{"compound": "CrOCl", "space_group": "Pmmn", "method": "r2SCAN+D3", "G (polycrystalline average) [GPa]": 34.2, "tensile modulus (isotropic) [GPa]": 83.0, "isotropic Poisson ratio ν": 0.212, "single-crystal elastic constant C11 [GPa]": 192, "single-crystal elastic constant C12 [GPa]": 34.8, "single-crystal elastic constant C13 [GPa]": 14.4}
{"compound": "silver gold telluride AgAuTe4", "space_group": "P2/c, monoclinic", "method": "r2SCANh", "bulk elastic modulus [GPa]": 32, "experimental value": "bulk modulus = 41.1 GPa (low-pressure monoclinic P2/c, single crystal, 300 K, high-pressure XRD)"}